First-principles data

crystal; space group; experimental value; functional; remark; result
C₃H₆NSb; C2/c; a = 11.313, b = 6.175, c = 16.701 Å (single crystal, 173 K, single-crystal X-ray diffraction, on the paper's own axes); r2SCAN+D3(BJ); doubtful; "b 6.108 Å; lattice parameter c 16.46 Å"
In₃Ga₂P₅; I-4m2; -; LDA; -; calculated electronic band gap 0.75 eV